Simulation summary

GGA-PBEsol run on ordered Sn0.5Si0.5Se2 in C2, -1.5% (010) biaxial strain finished: longest center-to-vertex distance in the Si coordination polyhedron = 2.298 Å, out-of-plane strain normal to (010) = 1.102 %
GGA-PBEsol run on K2NiF4-type Sr2SnO4 in I4/mmm, +0.8% (110) biaxial strain finished: energy relative to the unstrained structure = 1.192 meV per atom, direction-averaged in-plane stress σ_ip (positive for tension) = 1.781 GPa
GGA-PBE run on ordered Si0.5Ge0.5 in R-3m, under biaxial strain of +3% in the (10-10) plane, other dimensions fixed (remark: doubtful: the gap is so narrow that the bands may be crossed or inverted) finished: calculated band-gap energy = 0.02 eV [measured: Si0.5Ge0.5 (alloy, amorphous): optical gap 1.43 eV (film, hydrogenated a-Si,Ge:H, about 50 at.% Ge, magnetron sputtered, Tauc plot)]
GGA-PBE run on indium lutetium oxide InLu3O6 in Pm (remark: doubtful) finished: hole eff. mass (directional harmonic avg.) = 1.249 m0
CHGNet 0.3.0 (machine-learned potential) run on ε-FeSi, +1% (111) biaxial strain finished: cell volume per atom = 11.1 A^3/atom
GGA-PBE run on Hf2CN in Cm finished: formation energy from the elements = -1.20 eV/atom
GGA-PBEsol run on scheelite SrWO4, at 2.5 gigapascals (remark: doubtful) finished: electron effective mass = 3.03 m0
PET-MAD-S 1.6 (machine-learned potential) run on ordered CdS0.5Se0.5 in P3m1, P3m1 atomic arrangement with 38% mixed pairs finished: cell volume per atom = 27.0 A^3/atom
PET-OMAD-S (machine-learned potential) run on hafnium platinum silicide HfPtSi in Pnma, -1% (001) biaxial strain finished: cell volume per atom = 15.6 A^3/atom [measured: unstrained HfPtSi (Pnma): volume 15.91 Å³/atom (diffraction)]
Stillinger-Weber (force field) run on ordered Hg0.5Zn0.5S in Cm, under uniaxial strain of +1.5% in the [010] direction finished: energy relative to the unstrained structure = 1.353 meV per atom, tension-positive uniaxial stress = 1.261 GPa
GGA-PBEsol run on ordered Ga0.5Al0.5Sb in P3m1, -1% (11-20) biaxial strain finished: lattice constant a = 4.304 Å, lattice parameter c = 7.060 Å, crystal density = 4.947 g/cm3, mean nearest-neighbour (NN) spacing = 2.639 Å, shortest Ga–X distance (X in the first shell) = 2.637 Å, longest center-to-vertex distance in the Ga coordination polyhedron = 2.647 Å
MACE-MPA-0 (machine-learned potential) run on indium antimonide InSb in P-6m2 finished: cell volume per atom = 27.6 A^3/atom [measured: InSb (F-43m): volume 34.12 Å³/atom (diffraction)]
SevenNet-0+D3(BJ) (machine-learned potential) run on GaAl2B3N6 in Cm (remark: without LO-TO splitting) finished: highest optical phonon frequency at Γ = 1020 cm⁻¹
PBE+D3(BJ) run on tungsten platinum sulfide WPtS4 in C2/m, at 3 gigapascals finished: crystal density = 7.813 g/cm3, mean nearest-neighbour (NN) spacing = 2.360 Å, average of the 6 shortest interatomic distances from the Pt site = 2.425 Å
GGA-PBE run on Li3AgCl3Br in I4mm, +2% uniaxial strain along [110], other dimensions held (remark: doubtful) finished: longest center-to-vertex distance in the Cl coordination polyhedron = 2.912 Å
PBE+D3(BJ) run on Bi2InSbTe6 in R3m finished: lattice constant a = 4.327 Å, lattice parameter c = 59.23 Å, crystal density = 7.368 g/cm3, mean nearest-neighbour (NN) spacing = 3.041 Å
GGA-PBEsol run on HgCdSSe in Pmm2, on the lattice of HgZnSSe finished: mean nearest-neighbour (NN) spacing = 2.459 Å, average of the 4 shortest interatomic distances from the Cd site = 2.476 Å
LDA run on Pb2SnTi3O9 in P4/mmm finished: formation energy from the elements = -2.54 eV/atom
r²SCAN run on copper tin sulfide Cu2SnS3 in Cm, under uniaxial strain of -2% in the [100] direction finished: lattice constant a = 6.530 Å, cell length b = 11.68 Å, lattice parameter c = 6.627 Å, crystal density = 4.741 g/cm3, mean nearest-neighbour (NN) spacing = 2.300 Å, shortest S–X distance (X in the first shell) = 2.240 Å [measured: unstrained Cu2SnS3 (cubic, F-43m): density 4.69 g/cm³ (X-ray density)]
PW91 run on Ru5CuAl6 in Cmmm, -3.6% uniaxial strain along [001] finished: electronic DOS in a window of about ±0.4 eV centered on the Fermi energy = 0.493 states/eV per atom
revPBE+D3(BJ) run on SiO2 in Imma, under biaxial strain of +1.6% in the (100) plane, other dimensions fixed finished: electron effective mass = 0.59 m0 [measured: SiO2 (amorphous): electron mass 0.5 m_e (film, tunnelling effective mass, thermally grown thin oxide, Fowler-Nordheim tunnelling)]
GGA-PBE run on ferroelectric orthorhombic HfO2 (remark: doubtful: it includes the strain energy of another functional's geometry) finished: ΔE relative to P21/c = 26.82 meV per atom
PET-OMAD-S (machine-learned potential) run on Ge6SSe3Te2 in Pm finished: cell volume per atom = 22.9 A^3/atom
GGA-PBEsol run on Ta2NbC2Si in I4mm finished: electronic DOS in a window of about ±0.2 eV centered on the Fermi energy = 0.289 states/eV per atom, unscreened plasma energy averaged over polarisation directions = 2.797 eV, in-plane Drude plasma frequency = 3.311 eV, free-carrier plasma energy in the c direction = 1.240 eV, direction-averaged resistivity scaling figure of merit (ρ_0λ) = 25.60 10⁻¹⁶ Ω m², ρ_0λ within the basal plane = 19.47 10⁻¹⁶ Ω m²